DFT results

| Formula | Space group | Case | Theory | Remark | Result | expt. |
|---|---|---|---|---|---|---|
| KRbMg₃GeP₄ | P2 | - | DFT-LDA | - | calculated energy gap 0.7 eV | - |
| CaGeTe₂ | Pm | - | r²SCAN | - | V/N 31 A^3/atom | - |
| Sc3Au2Pt | P4/mmm | - | DFT-LDA | - | V/N 18 A^3/atom | - |
| Mn₂CoSn | F4̄3m | -2% biaxial strain in the (111) plane | SCAN | doubtful: the run may have ended in a false, metastable or unconverged electronic or spin state | DOS spin polarization near E_F -20.42 %; largest on-site spin moment 3.783 μB | - |
| calcium hexafluoroplumbate | Fm3̄m | at 2 GPa | GGA-PBEsol | - | V/N 19 A^3/atom | - |
| Cu2HgGeTe2SSe | Cm | +2.4% uniaxial strain along [001] | PET-MAD-S 1.6 (machine-learned potential) | without LO-TO splitting | maximum zone-center phonon frequency (no LO-TO splitting) 288 1/cm | - |
| Cu₂TeBr₆ | R3̄ | -1.2% uniaxial strain along [1-100] | rVV10 | - | E_strained − E_unstrained 0.402 meV atom⁻¹; σ (uniaxial, tension positive) -0.381 GPa | - |
| ordered PtSn₀.₂₅Si₀.₇₅S | P1 | - | r²SCAN | - | heat of formation -0.8 eV per atom | - |
| SrMoF₆ | P312 | +1.6% biaxial strain in the (11-20) plane | r²SCAN | - | net magnetization 0.2 μB per atom | - |
| tin disulfide | R3̄m | - | optB88-vdW | without LO-TO splitting | maximum zone-center phonon frequency (no LO-TO splitting) 332 1/cm | SnS2 (P-3m1): highest zone-centre phonon 339 cm⁻¹ (single crystal, room-temperature far-infrared reflectivity) |
| KAlH₂ | Cmcm | - | GGA-PBEsol | - | electron band mass 0.28 m_e | - |
| CaRhSi | P4/nmm | - | HSE | - | V/N 20 A^3/atom | - |
| ordered Ge₀.₃₇₅Si₀.₆₂₅ | P4̄m2 | +1.2% biaxial strain in the (110) plane | r²SCAN | - | V/N 21 A^3/atom | - |
| RbNaZn2Sb2 | P-3m1 | - | GGA-PBEsol | - | hole effective mass m_h* harmonically averaged over directions 0.101 m_e; VRH shear modulus G 19.62 GPa; modulus of elasticity (Hill average) 47.51 GPa; elastic tensor component C11 94.74 GPa; elastic tensor component C12 28.56 GPa | - |
| SrRhGa | P4/nmm | - | OFR2 | - | V/N 23 A^3/atom | - |
| SnSi4O9 | C2 | - | GGA-PBEsol | - | compression modulus 125 GPa | - |
| Ag2GeTe2O | Cmc21 | - | HSEsol | - | electron band mass 0.21 m_e | - |
| 2H-WTe2 | P63/mmc | +2.4% biaxial strain in the (0001) plane | r²SCAN+rVV10 | without LO-TO splitting | maximum zone-center phonon frequency (no LO-TO splitting) 242 1/cm | - |
| PdTeO4 | C2/c | - | DFT-LDA | doubtful: it includes the strain energy of another functional's geometry | heat of formation -0.8 eV per atom | - |
| RbGeH3 | P21/m | - | GGA-PBEsol | - | hole effective mass m_h* harmonically averaged over directions 1.259 m_e; VRH shear modulus G 7.39 GPa; modulus of elasticity (Hill average) 18.70 GPa; frequency of the highest optical mode at Γ in the computed cell 1743 1/cm; ν_VRH 0.265; polycrystalline longitudinal elastic wave velocity v_l 2.754 km/s | - |
| Ca₂ScRuO₆ | Fm3̄m | - | r²SCAN | not the ground state; without LO-TO splitting | maximum zone-center phonon frequency (no LO-TO splitting) 878 1/cm | - |
| Sn₄C₅ | I4/m | - | HSE | - | heat of formation 1.9 eV per atom | - |
| SiNbC₂ | I4₁/amd | - | GGA-PBEsol | - | lowest q = 0 optical phonon frequency ν_opt (minus sign if imaginary) -165.9 1/cm | - |
| BaAuSi₂P₃ | P2₁/m | - | HSE | - | calculated E_g^dir 2.010 eV | - |